Simulation summary

(111)-oriented cubic Cu surface (Fm3̄m, no. 225), thickness t = 16.8 Å; PBE+D3; surface energy: 2.17 J/m2; vs experimental value: Cu (Fm-3m): mean surface energy 1.67 J/m²
Zn2SSe (P63mc), (10-10) surface, 3.4 Å film; GGA-PBE; theoretical band gap: 2.23 eV
Si2N2O, (110) film, about 9 Å thick, with Sb for the outermost N; HSE06@PBE; electron affinity: 4.14 eV
(110)-oriented 3C-SiC surface (F4̄3m, no. 216), d_slab = 20.1 Å, hydrogen termination; GGA-PBE; ionization energy: 5.06 eV
L1₁-ordered PtCu; GGA-PBE; formation energy: -0.17 eV/atom
trigonal TiNb₂Mo₂N₅ (P3m1, no. 156); WC; density of states within about 0.4 eV of the Fermi level: 0.393 states/eV per atom
YScInN3, (010) film, about 7 Å thick (on the ordered crystal's own axes); RPBE; ionization energy: 3.73 eV
(112̄0)-oriented rhombohedral LuScNi₂Sb₂ surface (R3m, no. 160), thickness t = 4.3 Å; GGA-PBEsol; ionization energy: 3.73 eV
(112̄0)-oriented trigonal TiSiC₂ surface (P3m1, no. 156), thickness t = 8.0 Å; HSE; theoretical band gap: 1.44 eV
tetragonal PbS (I4/mmm, no. 139), neutral sulfur vacancy defect, +2.25% biaxial (001) strain, 32-atom supercell, Pb-rich conditions; optB86b-vdW (remark: doubtful: it includes the strain energy of another functional's geometry); formation energy: 1.25 eV
tetragonal SiGe (I4̄m2, no. 119), neutral germanium vacancy defect (next to 2 Ge and 2 Si), silicon-rich, 30 atoms/cell; GGA-PBEsol; formation energy: 2.95 eV
TaWS3Se (P3m1); PBE+D3(BJ); density of states within about 0.4 eV of the Fermi level: 0.350 states/eV per atom
Si₄H, free-standing 2D crystal; r²SCAN; electron affinity: 3.73 eV
monoclinic NbOI₂ (C2, no. 5); r2SCAN+rVV10; theoretical smallest direct gap: 1.082 eV
monoclinic Ga₂In₃As₅ (Cm, no. 8), substitutional zinc impurity at the indium site (site 3 of 3), 1 out of 9; PET-OMAD-S (machine-learned potential); substitution energy: 0.29 eV
trigonal Na₂PtC₂ (P3̄m1, no. 164), neutral carbon vacancy defect, 30-atom simulation cell; GGA-PBEsol; net spin moment of the cell: 2 μB; largest spin moment on one atom: 1.026 μB
(110)-oriented orthorhombic Ta₂O₅ surface (Cmmm, no. 65), thickness t = 11.0 Å; PBE0@PBE; ionization energy: 8.11 eV
ZrS2, As substituting for S in a sheet, under +1% of biaxial strain in its plane, 4.17% As; GGA-PBE (remark: doubtful); theoretical widest gap near the Fermi level: 0.971 eV
γ-Si₃N₄ (Fd3̄m, no. 227), substitutional boron impurity at the silicon site (4-fold site), 1 out of 12; GFN1-xTB (tight binding); theoretical widest gap near the Fermi level: 4.789 eV; theoretical gap between filled and empty levels: 0.000 eV; vs experimental value: undoped Si3N4 (γ, spinel, Fd-3m): band gap 5.05 eV (direct)
rhombohedral Na₂TiWO₆ (R3, no. 146); MS2; volume: 11.3 Å³/atom
orthorhombic AlBAs₂ (I2₁2₁2₁, no. 24), neutral boron-on-arsenic antisite defect (site 1 of 3), 32-atom host supercell, chemical potentials taken from the elemental phases; r²SCAN; formation energy: 2.58 eV
monoclinic SnGe₅C₆ (Cm, no. 8); GGA-PBEsol; volume: 12.6 Å³/atom
orthorhombic WMoSe₄ (Pmma, no. 51), neutral molybdenum-on-selenium antisite defect (next to 2 Mo and 1 W), 24-atom simulation cell; HSEsol; theoretical widest gap near the Fermi level: 0.895 eV; theoretical gap between filled and empty levels: 0.895 eV; net spin moment of the cell: 2 μB; largest spin moment on one atom: 2.104 μB; vs experimental value: Mo0.5W0.5Se2 (monolayer, P63/mmc): optical gap 1.63 eV (monolayer, 12 K, photoluminescence)
(010)-oriented orthorhombic Zr₃TiN₂ surface (Amm2, no. 38), thickness t = 15.4 Å; DFT-LDA; density of states within about 0.2 eV of the Fermi level: 0.778 states/eV per atom
rhombohedral SbI₃ (R3̄, no. 148), substitutional silicon impurity at the antimony site, -0.5% (0001) epitaxial strain, dopant fraction 1/8; PBEsol+D3 (remark: doubtful: it includes the strain energy of another functional's geometry); substitution energy: 0.84 eV
(112̄0)-oriented rhombohedral MgZnSe₂ surface (R3m, no. 160), thickness t = 8.3 Å; HSE06@PBE; electron affinity: 3.51 eV
ZnCdSn2O6 (R3); BLYP; theoretical widest gap near the Fermi level: 1.425 eV; theoretical gap between filled and empty levels: 1.425 eV
monoclinic Ge₂BiSbTe₅ (Cm, no. 8); GGA-PBE; mean distance from Te to its 2 nearest neighbours: 2.955 Å
orthorhombic PtPdGeSi (Pmc2₁, no. 26); MACE-MPA-0 (machine-learned potential); volume: 15.8 Å³/atom
Ga2TeSe (R3m), Cl substituting for Se, under -1.2% of biaxial strain in the (0001) plane (on the ordered crystal's own axes), 1 in 7; DFT-LDA (remark: doubtful: it includes the strain energy of another functional's geometry); substitution energy: 0.40 eV
(010)-oriented orthorhombic Hf₄CN surface (Cmmm, no. 65), thickness t = 3.8 Å; GGA-PBE; density of states within about 0.2 eV of the Fermi level: 0.921 states/eV per atom
(001)-oriented cubic NaBiSe₂ surface (Fd3̄m, no. 227), thickness t = 15.1 Å; GGA-PBE; mean distance to the nearest neighbour: 2.903 Å; distance between the film's outermost nuclei: 12.12 Å; shortest distance between two atoms: 2.759 Å